At the PET-OMat-S (machine-learned potential) level, trigonal Ga3Al3As5P (space group No. 156) (remark: without LO-TO splitting) shows a highest Γ-point phonon frequency of 419 cm-1. At the DFT (PBE) level, B2 nickel monoaluminide (space group No. 221) (uniaxial [001] strain of -1.6%) (remark: without LO-TO splitting) shows a highest Γ-point phonon frequency of 292 cm-1. According to WC, rhombohedral KBaI3 (space group No. 148) (remark: without LO-TO splitting) has a highest Γ-point phonon frequency of 110 cm-1. According to DFT (PBEsol), cubic potassium hexabromoosmate (remark: without LO-TO splitting) has a highest Γ-point phonon frequency of 226 cm-1. According to MACE-MPA-0 (machine-learned potential), tetragonal La3BiO4Cl4 (space group No. 107) (remark: without LO-TO splitting) has a highest Γ-point phonon frequency of 496 cm-1. At the DFT (PBEsol) level, trigonal ordered Ga0.5Al0.5As (space group No. 156) ((0001) plane strained biaxially by -1.6%) (remark: without LO-TO splitting) shows a highest Γ-point phonon frequency of 365 cm-1. At the PET-OMAD-S (machine-learned potential) level, Ti3SiS8 (space group R-3m) (remark: without LO-TO splitting) shows a highest Γ-point phonon frequency of 400 cm-1. At the DFT (PBE) level, tetragonal RbSrBr2I (space group No. 123) (remark: without LO-TO splitting) shows a highest Γ-point phonon frequency of 164 cm-1. At the DFT (PBEsol) level, trigonal ordered Al0.25Ga0.75N (space group No. 156) (remark: without LO-TO splitting) shows a highest Γ-point phonon frequency of 757 cm-1. According to MACE-MPA-0 (machine-learned potential), tetragonal Y2InSn5 (space group No. 139) (remark: without LO-TO splitting) has a highest Γ-point phonon frequency of 141 cm-1. According to MACE-MPA-0 (machine-learned potential), trigonal Co2Pd (space group No. 164) ((0001) plane strained biaxially by -1%) (remark: without LO-TO splitting) has a highest Γ-point phonon frequency of 254 cm-1. At the DFT (PBE) level, K2Sn2PSb (space group P3m1) (remark: without LO-TO splitting) shows a highest Γ-point phonon frequency of 260 cm-1. According to DFT (PBE), MoCoSi4 (space group P4/mmm) (remark: without LO-TO splitting) has a highest Γ-point phonon frequency of 420 cm-1. According to PBE+D3(BJ), hexagonal NbWS4 (space group No. 187) (remark: without LO-TO splitting) has a highest Γ-point phonon frequency of 419 cm-1. According to Stillinger-Weber (force field), CdZnSeTe (space group R3m) (-2.4% biaxial strain in the (10-10) plane) (remark: without LO-TO splitting) has a highest Γ-point phonon frequency of 309 cm-1. According to DFT-LDA, cubic magnesium arsenide (space group No. 224) ((001) plane strained biaxially by +0.8%) (remark: without LO-TO splitting) has a highest Γ-point phonon frequency of 367 cm-1. At the PET-OMat-S (machine-learned potential) level, trigonal V2Te3 (space group No. 163) (remark: without LO-TO splitting) shows a highest Γ-point phonon frequency of 219 cm-1. According to rigid-ion Morse (force field), CaZn3O4 (space group Amm2) (remark: without LO-TO splitting) has a highest Γ-point phonon frequency of 668 cm-1. At the PET-OMat-S (machine-learned potential) level, Ag3Cu3In2 (space group Pm) (remark: without LO-TO splitting) shows a highest Γ-point phonon frequency of 179 cm-1. At the PET-OMAD-S (machine-learned potential) level, cubic YMg (space group No. 221) (in the YZn lattice) (remark: without LO-TO splitting) shows a highest Γ-point phonon frequency of 294 cm-1. According to DFT (PBEsol), AlB2-type scandium diboride (remark: without LO-TO splitting) has a highest Γ-point phonon frequency of 779 cm-1. According to DFT (PBE), trigonal ordered Ga0.5Al0.5N (space group No. 156) (remark: without LO-TO splitting) has a highest Γ-point phonon frequency of 685 cm-1. According to PET-OMat-S (machine-learned potential), W3Ta4 (space group R-3m) (remark: without LO-TO splitting) has a highest Γ-point phonon frequency of 172 cm-1. At the GFN1-xTB (tight binding) level, monoclinic Pb5CdTe6 (space group No. 12) (remark: without LO-TO splitting) shows a highest Γ-point phonon frequency of 152 cm-1. At the DFT (PBE) level, double perovskite cesium sodium yttrium chloride (remark: without LO-TO splitting) shows a highest Γ-point phonon frequency of 271 cm-1. When Cs2NaYCl6 (Fm-3m) is measured, the highest zone-centre phonon is 285 cm⁻¹ (Raman spectroscopy). At the PBE+D4 level, rhombohedral zinc silicon nitride (space group No. 160) (remark: without LO-TO splitting) shows a highest Γ-point phonon frequency of 1006 cm-1. At the SevenNet-0 (machine-learned potential) level, tetragonal Pb2BiTaO6 (space group No. 123) (remark: without LO-TO splitting) shows a highest Γ-point phonon frequency of 762 cm-1. At the SevenNet-l3i5 (machine-learned potential) level, cubic MgAgZnSb (space group No. 216) (remark: without LO-TO splitting) shows a highest Γ-point phonon frequency of 128 cm-1. At the DFT (PBE) level, α-cobalt sulfate (remark: without LO-TO splitting) shows a highest Γ-point phonon frequency of 1135 cm-1. At the r²SCAN+rVV10 level, moncheite (platinum ditelluride) (remark: without LO-TO splitting) shows a highest Γ-point phonon frequency of 170 cm-1. At the DFT (PBE) level, tetragonal Cd3SnTe4 (space group No. 123) (remark: without LO-TO splitting) shows a highest Γ-point phonon frequency of 116 cm-1. According to DFT (PBE), tetragonal TaRuNi2 (space group No. 123) (remark: without LO-TO splitting) has a highest Γ-point phonon frequency of 252 cm-1.